DFT results

MACE-MPA-0 (machine-learned potential) gives monoclinic Ta4CN3 (space group P2/m, #10) a polycrystalline shear modulus in the Voigt-Reuss-Hill approximation of 161.6 GPa, a modulus of elasticity (Hill average) of 414.8 GPa, a ν (Hill average) of 0.283, a vL (polycrystal) of 5.989 km s⁻¹, a polycrystalline transverse sound velocity of 3.293 km s⁻¹ and an elastic Debye temperature θD of 493.9 K. GGA-PBEsol predicts that Ge3TiO8 (space group Pmmm) has a polycrystalline shear modulus in the Voigt-Reuss-Hill approximation of 125.3 GPa, a modulus of elasticity (Hill average) of 317.5 GPa, a ν (Hill average) of 0.267, a vL (polycrystal) of 8.369 km s⁻¹ and a polycrystalline transverse sound velocity of 4.721 km s⁻¹. PET-OMAD-S (machine-learned potential) gives trigonal Sn3Pb3S2Se4 (space group P-3m1, #164) a polycrystalline shear modulus in the Voigt-Reuss-Hill approximation of 23.23 GPa, a modulus of elasticity (Hill average) of 60.73 GPa, an elastic stiffness coefficient c11 of 83.67 GPa, an elastic stiffness coefficient c12 of 29.17 GPa, an elastic stiffness coefficient c13 of 45.01 GPa and an elastic stiffness coefficient c33 of 66.25 GPa. MACE-MPA-0 (machine-learned potential) predicts that triclinic cadmium magnesium zinc selenide (Cd2Mg3ZnSe6) (space group P1, #1) has a polycrystalline shear modulus in the Voigt-Reuss-Hill approximation of 17.28 GPa, a modulus of elasticity (Hill average) of 45.97 GPa, a ν (Hill average) of 0.331, a vL (polycrystal) of 4.025 km s⁻¹, a polycrystalline transverse sound velocity of 2.025 km s⁻¹ and an elastic Debye temperature θD of 224.0 K. r²SCAN gives monoclinic IrSbAs (space group P21/c, #14) a polycrystalline shear modulus in the Voigt-Reuss-Hill approximation of 97.86 GPa, a modulus of elasticity (Hill average) of 241.3 GPa, a ν (Hill average) of 0.233, a vL (polycrystal) of 5.101 km s⁻¹ and a polycrystalline transverse sound velocity of 3.010 km s⁻¹. PET-OMAD-S (machine-learned potential) predicts that orthorhombic SiCO4 (space group C2221, #20) has a polycrystalline shear modulus in the Voigt-Reuss-Hill approximation of 64.19 GPa, a modulus of elasticity (Hill average) of 138.4 GPa, a frequency of the highest optical mode at Γ in the computed cell of 1210 cm^-1, an enthalpy of mixing ΔH_mix from the P41212 end members SiO2 and CO2 of 4.653 meV/atom, a ν (Hill average) of 0.078 and a vL (polycrystal) of 7.025 km s⁻¹. PET-MAD-S 1.6+D3(BJ) (machine-learned potential) predicts that hexagonal francium lutetium telluride (FrLuTe2) (space group P63/mmc, #194) has a polycrystalline shear modulus in the Voigt-Reuss-Hill approximation of 18.25 GPa, a modulus of elasticity (Hill average) of 45.42 GPa, an elastic stiffness coefficient c11 of 53.07 GPa, an elastic stiffness coefficient c12 of 14.93 GPa, an elastic stiffness coefficient c13 of 18.08 GPa and an elastic stiffness coefficient c33 of 59.19 GPa. PET-MAD-S 1.6 (machine-learned potential) predicts that rhombohedral titanium gallium carbide (Ti2GaC) (space group R-3m, #166) has a polycrystalline shear modulus in the Voigt-Reuss-Hill approximation of 99.01 GPa, a modulus of elasticity (Hill average) of 240.0 GPa, an elastic stiffness coefficient c11 of 279.4 GPa, an elastic stiffness coefficient c12 of 69.24 GPa, an elastic stiffness coefficient c13 of 62.80 GPa and an elastic stiffness coefficient c33 of 303.1 GPa. GGA-PBEsol gives aluminum nitride (AlN) a polycrystalline shear modulus in the Voigt-Reuss-Hill approximation of 119.7 GPa, a modulus of elasticity (Hill average) of 300.0 GPa, an elastic stiffness coefficient c11 of 381.1 GPa, an elastic stiffness coefficient c12 of 137.7 GPa, an elastic stiffness coefficient c13 of 107.4 GPa and an elastic stiffness coefficient c33 of 355.6 GPa. In experiments on it, the shear modulus is 128 GPa (isotropic average), the Young's modulus is 308 GPa (ceramic, 298 K, dense), the C11 is 410.5 GPa (single crystal, 300 K), the C12 is 140 GPa, the C13 is 98.9 GPa (single crystal, 300 K) and the C33 is 389 GPa (wurtzite, 298 K). PET-OMat-S (machine-learned potential) gives Ga3C (space group R-3m) a polycrystalline shear modulus in the Voigt-Reuss-Hill approximation of 32.58 GPa, a modulus of elasticity (Hill average) of 84.42 GPa, an elastic stiffness coefficient c11 of 164.6 GPa, an elastic stiffness coefficient c12 of 37.69 GPa, an elastic stiffness coefficient c13 of 35.79 GPa and an elastic stiffness coefficient c33 of 93.43 GPa. PET-OMat-S (machine-learned potential) gives cubic copper gallium germanide (CuGaGe) (space group F-43m, #216) a polycrystalline shear modulus in the Voigt-Reuss-Hill approximation of 19.94 GPa, a modulus of elasticity (Hill average) of 55.13 GPa, an elastic stiffness coefficient c11 of 104.0 GPa, an elastic stiffness coefficient c12 of 65.11 GPa, an elastic stiffness coefficient c44 of 20.30 GPa and a ν (Hill average) of 0.382. WC gives trigonal CsGeSb (space group P3m1, #156) a polycrystalline shear modulus in the Voigt-Reuss-Hill approximation of 16.01 GPa, a modulus of elasticity (Hill average) of 40.48 GPa, an elastic stiffness coefficient c11 of 55.52 GPa, an elastic stiffness coefficient c12 of 16.69 GPa, an elastic stiffness coefficient c13 of 18.19 GPa and an elastic stiffness coefficient c33 of 41.85 GPa. GGA-PBEsol predicts that monoclinic nickel arsenide (NiAs2) (space group C2/c, #15) has a polycrystalline shear modulus in the Voigt-Reuss-Hill approximation of 50.29 GPa, a modulus of elasticity (Hill average) of 127.4 GPa, a ν (Hill average) of 0.266, a vL (polycrystal) of 4.830 km s⁻¹ and a polycrystalline transverse sound velocity of 2.726 km s⁻¹. GGA-PBEsol predicts that tetragonal intermetallic VCrNi8 (space group P4/m, #83) has a polycrystalline shear modulus in the Voigt-Reuss-Hill approximation of 109.4 GPa, a modulus of elasticity (Hill average) of 285.7 GPa, an elastic stiffness coefficient c11 of 365.3 GPa, an elastic stiffness coefficient c12 of 166.4 GPa, an elastic stiffness coefficient c13 of 203.8 GPa and an elastic stiffness coefficient c33 of 332.0 GPa. PET-OMAD-S (machine-learned potential) predicts that tetragonal intermetallic Pt2ZnCu5 (space group I4/mmm, #139) has a polycrystalline shear modulus in the Voigt-Reuss-Hill approximation of 60.90 GPa, a modulus of elasticity (Hill average) of 164.4 GPa, an elastic stiffness coefficient c11 of 285.2 GPa, an elastic stiffness coefficient c12 of 110.0 GPa, an elastic stiffness coefficient c13 of 155.3 GPa and an elastic stiffness coefficient c33 of 232.3 GPa. MACE-MPA-0 (machine-learned potential) predicts that monoclinic Al2Ag2S3Te (space group C2, #5) has a polycrystalline shear modulus in the Voigt-Reuss-Hill approximation of 16.10 GPa, a modulus of elasticity (Hill average) of 43.45 GPa, a ν (Hill average) of 0.349, a vL (polycrystal) of 4.035 km s⁻¹, a polycrystalline transverse sound velocity of 1.942 km s⁻¹ and an elastic Debye temperature θD of 225.4 K.